Calculated properties

At the DFT-PBEsol level, Ni5Cu4Ge2Sb [P3m1] shows an a-axis lattice constant of 4.022 angstrom, a c-axis length of 10.44 angstrom, a crystal density of 9.245 g/cm^3 and an average distance from each atom to its closest neighbor of 2.432 angstrom.
At the DFT (r2SCAN) level, AsBaO<sub>3</sub> [Fm-3m] (remark: doubtful) shows a harmonic average of the effective mass of holes over crystal directions of 0.626 m_0.
At the DFT-PBEsol level, Al<sub>2</sub>CoFe [P4/mmm] shows a mean atomic volume of 11.4 Å³ per atom.
According to DFT (r2SCAN), AlCd<sub>4</sub>O<sub>7</sub>Sc [P6<sub>3</sub>/mmc] has a mean atomic volume of 13.9 Å³ per atom.
According to DFT-PBEsol, Al<sub>2</sub>Fe<sub>2</sub>Hf<sub>2</sub>PdRh [P-4m2] has a net spin moment of 0.04 Bohr magnetons per atom.
At the DFT (r2SCAN) level, AlGa<sub>2</sub>In<sub>3</sub>P<sub>6</sub> [Pm] (under 6 GPa) shows an a-axis lattice constant of 5.562 angstrom, a b lattice parameter of 3.915 angstrom, a c-axis length of 11.79 angstrom, a crystal density of 4.506 g/cm^3, an average distance from each atom to its closest neighbor of 2.357 angstrom and a d<sub>min</sub>(In–first shell) of 2.472 angstrom.
According to DFT (r2SCAN), InLa<sub>2</sub>Pt<sub>4</sub>Si<sub>3</sub> [P-4m2] (+2% equibiaxial strain in (001), other strain components zero) has a computed energy gap of 0.00 eV.
According to DFT (r2SCAN), Cd<sub>4</sub>S<sub>5</sub>Zn [R3m] (+0.8% (0001) biaxial strain) has a computed energy gap of 1.61 eV.
At the r²SCAN+D4+SOC level, Hg2Zn5S7 [I-4m2] (-3% biaxial strain in the (001) plane) shows a strain energy of 9.568 meV atom⁻¹ and a mean biaxial stress (tension positive) of -2.515 GPa.
According to hybrid DFT (HSE06), Sr2In [P-62m] has a C44 of 17.72 GPa, a VRH Poisson's ratio of 0.246, a longitudinal sound velocity v<sub>l</sub> (polycrystalline) of 3.171 km s⁻¹, a v<sub>t</sub> (polycrystal) of 1.839 km s⁻¹ and a Debye temperature Θ<sub>D</sub> from the average sound velocity of 176.5 K.
At the PBEsol+DMFT level, Nb<sub>2</sub>Ta<sub>5</sub> [I4/mmm] (-1.5% (001) biaxial strain) shows a largest screened d-shell local moment in the paramagnetic phase of 0.138 Bohr magnetons, a largest instantaneous d-shell moment m<sub>inst</sub> of 1.736 Bohr magnetons and an effective mass enhancement of 1.035.
As measured, GeSe (Pnma) has a band gap of 1.0 eV (single crystal, optical absorption). At the rev-vdW-DF2 level, orthorhombic germanium(II) selenide shows a computed energy gap of 0.59 eV.